1. scandium oxide bromide [Pmmn, no. 59]: r²SCAN+D4 volume 20.4 Å³/atom; vs measured: volume = 20.36 Å³/atom (293 K, diffraction)
2. Be4CN [R-3m]: r2SCAN volume 7.2 Å³/atom
3. chalcopyrite BeSiN2 [I-42d]: r2SCAN volume 8.3 Å³/atom; vs measured: BeSiN2 (Pna21): volume = 8.36 Å³/atom (diffraction)
4. Bi4Te5 [P21/m, no. 11]: r²SCAN+rVV10 volume 35.0 Å³/atom
5. Nd(CO3)2 [C2/c]: r2SCAN volume 11.9 Å³/atom
6. Ga2SiS5 [C2221, no. 20]: r2SCAN volume 21.6 Å³/atom
7. Mn3SrO4 [Cc, no. 9]: r²SCAN+U volume 14.1 Å³/atom
8. V4O5F7 [P1]: r²SCAN+U volume 12.3 Å³/atom
9. RhAs4 [R-3m, no. 166]: r²SCAN+rVV10 volume 18.8 Å³/atom
10. Li2BeCl4 [P-3m1]: r²SCAN0 volume 18.7 Å³/atom
11. MgZrTe3 [C2/m]: r²SCAN+rVV10 volume 32.1 Å³/atom
12. Ni3La4Ca2N6 [I4mm, no. 107]: r2SCAN volume 16.7 Å³/atom
13. LaVP2 [Cmm2]: r²SCAN+rVV10 volume 20.7 Å³/atom
14. Ca2MnO3 [R3m]: r2SCAN volume 13.7 Å³/atom
15. Hg5Pd3Te [P-4m2, no. 115]: r²SCAN+rVV10 volume 22.2 Å³/atom
16. Cr14La14O39 [C2, no. 5]: r²SCAN+U volume 12.2 Å³/atom
17. PdIr2Ge [P21/m, no. 11]: r2SCAN volume 14.8 Å³/atom
18. ZrIBr [P31m]: r2SCAN volume 31.3 Å³/atom
19. VRh [I41/amd]: r2SCAN volume 13.6 Å³/atom; vs measured: VRh (P4/mmm): volume = 13.58 Å³/atom (diffraction)
20. InRuO3 [P2/c]: r2SCAN volume 11.4 Å³/atom
21. BaCu2NbN3 [Cm], no spin: r2SCAN volume 14.8 Å³/atom
22. SrBi2MgSe5 [Pnma], no spin: r2SCAN volume 27.6 Å³/atom
23. InMn2C [P63/mmc, no. 194]: r2SCAN volume 12.9 Å³/atom
24. CeFe3CoGe [P3m1]: r²SCAN+rVV10 volume 15.2 Å³/atom
25. eta-trimanganese dinitride [I4/mmm, no. 139]: r2SCAN volume 10.6 Å³/atom
26. NH4CuF3 [Fdd2]: r²SCAN+U volume 8.7 Å³/atom
27. NbNiC [P4/mmm]: PBEsol volume 11.1 Å³/atom
28. FeV2H6 [I4/mmm, no. 139]: r2SCAN volume 6.4 Å³/atom
29. NiYCaF7 [Pmn21, no. 31]: r²SCAN+U volume 13.0 Å³/atom
30. WSc2O5 [Pmm2, no. 25]: r2SCAN volume 12.7 Å³/atom
31. TaMg [Cmme, no. 67]: r2SCAN volume 19.6 Å³/atom
32. MoSc2O5 [C2/m, no. 12]: r2SCAN volume 11.5 Å³/atom